bismuth diselenide (C2/m); r2SCAN+rVV10; energy of formation: -0.35 eV per atom
K2 S7 Sb4 (R-3m); DFT-r2SCAN; energy of formation: -0.46 eV per atom
orthorhombic LaBCO; DFT-r2SCAN; energy of formation: -2.03 eV per atom
Li4Zn3Al (P-4m2); DFT-r2SCAN; energy of formation: -0.23 eV per atom
C8 Mg1 Si8 (P-6m2); DFT-PBEsol; energy of formation: -0.22 eV per atom
cubic SrHfO3 (Pm-3m); PBE0; energy of formation: -3.44 eV per atom [experiment: SrHfO3 (Pnma): formation enthalpy -1784 kJ/mol (298 K, Kubaschewski's thermochemical tables)]
CmFeB (P4/nmm); DFT-r2SCAN; energy of formation: -0.21 eV per atom
zuktamrurite (iron diphosphide); DFT-r2SCAN; energy of formation: -0.43 eV per atom [experiment: formation enthalpy -46 kcal/mol (298 K)]
F13 H8 K6 Mg7 Na1 (Pmm2); DFT-r2SCAN; energy of formation: -2.33 eV per atom
Sb2O3 (P42/nmc); DFT-r2SCAN; energy of formation: -1.35 eV per atom [experiment: Sb4O6 (senarmontite, Fd-3m): formation enthalpy -344.3 kcal/mol (298 K)]
Ca2 Ga2 O8 Te1 (C2/m); DFT-r2SCAN; energy of formation: -2.22 eV per atom
Ba3 Ge1 O4 (Pmn2_1); r2SCAN+rVV10; energy of formation: -2.52 eV per atom
NH4Al6(C3H6ON5)F20·H2O (P1); r2SCAN+rVV10; energy of formation: -2.27 eV per atom
Ca1 N2 Sn1 (Pca2_1); r2SCAN+rVV10; energy of formation: -0.61 eV per atom
LaCuSi2 (Cmcm); DFT-r2SCAN; energy of formation: -0.65 eV per atom
As2 Co2 K1 (I4/mmm); DFT-r2SCAN; energy of formation: -0.38 eV per atom
Ni6 Ti1 V2 (Immm); DFT-r2SCAN; energy of formation: -0.26 eV per atom
F1 O5 Ti4 (C2); DFT-r2SCAN; energy of formation: -3.10 eV per atom
Cu1 Hf1 K1 Se2 Te1 (Cmcm); r2SCAN+rVV10; energy of formation: -1.14 eV per atom
Hf6 N15 Sc8 Zn1 (R3m); DFT-r2SCAN; energy of formation: -2.00 eV per atom
Mn1 Rh1 Sn1 (P6_3/mmc); DFT-r2SCAN; energy of formation: -0.40 eV per atom
Ra2BiO4 (I4/mmm); DFT-r2SCAN; energy of formation: -2.13 eV per atom
Bi1 C4 F3 K4 O12 Se1 Sr3 (Pmm2); rev-vdW-DF2; energy of formation: -2.20 eV per atom
F1 Mo1 O5 V1 (P2_1); DFT-r2SCAN; energy of formation: -2.33 eV per atom
Dy1 Nd1 Ni3 O1 P3 (P4/nmm); revTPSS; energy of formation: -1.43 eV per atom
rock-salt iron mononitride; DFT-r2SCAN; energy of formation: 0.08 eV per atom
B4 C3 Sc1 Zr4 (P3m1); DFT-r2SCAN; energy of formation: -0.94 eV per atom
Al1 La1 N2 (Pna2_1); DFT-r2SCAN; energy of formation: -1.48 eV per atom
K2 S4 Si1 (P-1); DFT-r2SCAN; energy of formation: -1.09 eV per atom
Ag1 Ge1 Te3 Tl1 (Cmcm), non-spin-polarized; DFT-r2SCAN; energy of formation: -0.08 eV per atom
Au1 Cu2 Ta1 Te4 (P-42m); r2SCAN+rVV10; energy of formation: -0.27 eV per atom
Ag2SiO3 (P21/c); DFT-r2SCAN; energy of formation: -1.56 eV per atom